- ScIn3B3 (R3m, #160): PBE DOS near EF (about ±0.2 eV) 0.397 states/eV per atom
- Li6ZnO4 (P42/nmc, #137), (001)-plane biaxial strain: +1.5%: RPBE strain energy per atom 2.576 meV per atom, mean in-plane normal stress in the tension-positive convention 2.707 GPa
- Sb2Ga2P3As (Pm, #6): MACE-MPA-0 (machine-learned potential) (remark: without LO-TO splitting) highest optical phonon frequency at Γ 304 cm^-1
- silver aluminium telluride (P-3m1, #164): PBE formation energy per atom -0.19 eV/atom
- SnCd2S3 (I4/mmm, #139): PBEsol volume 21.0 Å³ per atom
- titanium diselenide, 2D sheet, with the lattice vectors of SnSe2: HSE06 calculated Eg (direct) 0.999 eV
- Ge4Bi3SbTe10 (Pm, #6): LAK (remark: doubtful: the gap is so narrow that the bands may be crossed or inverted) calculated band gap 0.14 eV
- Pt5InSi (P4/mmm, #123): PET-OMat-S (machine-learned potential) (remark: without LO-TO splitting) highest optical phonon frequency at Γ 355 cm^-1
- Ba3HfZr2O9 (P4/mmm, #123): SevenNet-0 (machine-learned potential) formation energy per atom -3.32 eV/atom
- Nb4Mn5Ni3 (P-6m2): PBE formation energy per atom -0.16 eV/atom
- TlInTe3 (R3m, #160): LDA DOS near EF (about ±0.2 eV) 0.481 states/eV per atom, isotropic shear modulus μ (Hill approximation) 10.97 GPa, modulus of elasticity (Hill average) 30.66 GPa, elastic stiffness constant C11 74.00 GPa, elastic stiffness constant C12 36.22 GPa, elastic stiffness constant C13 39.54 GPa
- FeCoPdCu (Pmmm, #47): EAM (force field) (remark: doubtful: it relaxed to a cell whose proportions differ from the given one's by over 8%; without LO-TO splitting) highest optical phonon frequency at Γ 262 cm^-1
- Cs2Pb2Cl3Br3 (P-4m2): r2SCAN directional harmonic mean hole mass ⟨1/mh*⟩⁻¹ 0.195 m_0
- CoPt2Ni (R3m, #160): PBEsol c-axis Drude plasma frequency 5.106 eV, direction-averaged ρλ 6.138 10⁻¹⁶ Ω m², product of resistivity and electron mean free path in the ab plane 5.044 10⁻¹⁶ Ω m², (ρλ)_c 10.85 10⁻¹⁶ Ω m²
- Pb2BiTaO6 (Amm2, #38): r2SCAN lattice constant a 8.053 Å, unit cell dimension b 6.396 Å, c-axis lattice parameter 6.548 Å, theoretical density 8.865 g cm⁻³, average nearest-neighbor distance ⟨dNN⟩ 2.067 Å, shortest Bi–neighbor distance in the first coordination shell 2.262 Å
- Sb2GaPAs2 (Imm2, #44): PBE+D3(BJ) DOS near EF (about ±0.2 eV) 0.265 states/eV per atom
- Ba3HfSn2O9 (Cmmm, #65): r2SCAN effective mass of electrons 0.32 m_0
- AuAgPdSn (P3m1): PBEsol calculated band gap 0.00 eV
- La4ZrSi2O12 (R-3, #148), (0001)-plane biaxial strain: -1.6%: r2SCAN lattice strain perpendicular to the (0001) planes 1.256 %
- zirconium(IV) sulfide (P21/c, #14): HSE06 calculated band gap 1.38 eV; vs measured: ZrS2 (P-3m1): band gap 1.82 eV
- Sn2HfGeP4 (Cm, #8): r2SCAN calculated band gap 0.65 eV
- ordered Hf0.25Zr0.75N (C2/m, #12): PET-MAD-S 1.6 (machine-learned potential) isotropic shear modulus μ (Hill approximation) 131.0 GPa, modulus of elasticity (Hill average) 325.4 GPa, Hill-averaged Poisson ratio 0.242, polycrystalline longitudinal sound velocity 6.627 km s⁻¹, transverse sound velocity vt of the polycrystalline aggregate 3.865 km s⁻¹, ΘD (elastic) 557.0 K
- MnNiP2S6 (C2): rev-vdW-DF2 volume 19.0 Å³ per atom
- Pd5PtGeSi2 (Amm2, #38): BLYP volume 16.2 Å³ per atom
- ZrGeSi2O8 (P3m1, #156): PBEsol formation energy per atom -2.54 eV/atom
- GaN5O14 (I-4), at 1.5 GPa: HSE06@PBE calculated band gap 4.12 eV
- Mg3Cu4O7 (R3m, #160): MACE-MPA-0 (machine-learned potential) volume 11.9 Å³ per atom
- VO2 (I41/amd): WC DOS near EF (about ±0.2 eV) 0.657 states/eV per atom, spin polarization P close to the Fermi level 99.26 %, largest local spin magnetic moment μ_spin 1.065 μ_B
- monoclinic barium bismuthate (C2/m, #12), (010)-plane biaxial strain: +2.4%: r2SCAN volume 17.1 Å³ per atom; vs measured: unstrained BaBiO3 (C2/m): volume 16.51 Å³/atom (diffraction)
- scandium niobate (Cmmm, #65), +6.75% [001]/[100] shear strain: r2SCAN calculated Eg (direct) 2.516 eV; vs measured: unstrained ScNbO4 (monoclinic wolframite-type, P2/c): band gap 4.8 eV (powder, UV-vis diffuse reflectance)
- antifluorite Rb2S (Fm-3m): RPBE formation energy per atom -0.97 eV/atom; vs measured: formation enthalpy -83.2 kcal/mol (298 K)
- RuNb4VN6 (P3m1, #156): MACE-MPA-0 (machine-learned potential) (remark: without LO-TO splitting) highest optical phonon frequency at Γ 487 cm^-1